First-principles data

| crystal | symmetry | system | observed | theory | remark | result |
|---|---|---|---|---|---|---|
| orthorhombic VGeSi | F222 | - | - | DFT-PBE | - | calculated band gap 0.00 eV |
| orthorhombic ordered Ge₀.₂₅Si₀.₇₅O₂ | Cmmm | neutral O vacancy (site 3 of 3), 24-atom cell, from the pure elements | - | DFT (LDA) | doubtful: it includes the strain energy of another functional's geometry | formation energy 7.08 eV |
| tetragonal Ta₄N₅ | I4/m | - | - | SevenNet-0 (machine-learned potential) | - | volume 11.3 Å³/atom |
| trigonal In₅AlAs₆ | P3m1 | - | - | r2SCAN0 | - | calculated widest gap near the Fermi level 1.837 eV; calculated gap between filled and empty levels 1.837 eV |
| orthorhombic ordered Mg₀.₂₅Cd₀.₅Zn₀.₂₅Te | Amm2 | Sb substituting for Te (next to 2 Cd, 1 Mg and 1 Zn), 1 in 16 | - | MACE-MPA-0 (machine-learned potential) | - | substitution energy 1.22 eV |
| ZrSi2-type HfSi₂ | - | - | volume 16.23 Å³/atom (diffraction) | PET-MAD-S 1.6 (machine-learned potential) | - | volume 16.1 Å³/atom |
| monoclinic In₂GaSb₃ | Cc | - | - | PET-OMAD-S (machine-learned potential) | - | formation energy -0.08 eV/atom |
| hexagonal HfSSe | P6̄m2 | neutral Hf vacancy (next to 6 Se), 24-atom cell, from the pure elements | - | DFT-PBE | doubtful: it includes the strain energy of another functional's geometry | formation energy 5.08 eV |
| 211 MAX phase Ti₂AlC | - | Ge substituting for Al, 12.5% Ge | - | DFT-PBEsol | - | lattice constant a 3.040 Å; lattice constant c 13.54 Å; mean distance from the doped site to its 12 nearest neighbours 2.932 Å; change in volume per atom -0.695 % |
| trigonal WSiC₂ | P3m1 | neutral W vacancy (site 2 of 3), 48-atom cell, from the pure elements | - | DFT (r2SCAN) | - | formation energy 2.40 eV |
| hexagonal ordered Ti₂Ga₀.₅Al₀.₅C | P6̄m2 | neutral Ga vacancy, 32-atom cell | - | AM05 | - | density of states within about 0.4 eV of the Fermi level 0.471 states/eV per atom |
| orthorhombic Zn₂SiO₄(010) slab | Pbam | 9.4 Å film | - | DFT-PBEsol | - | electron affinity 3.61 eV |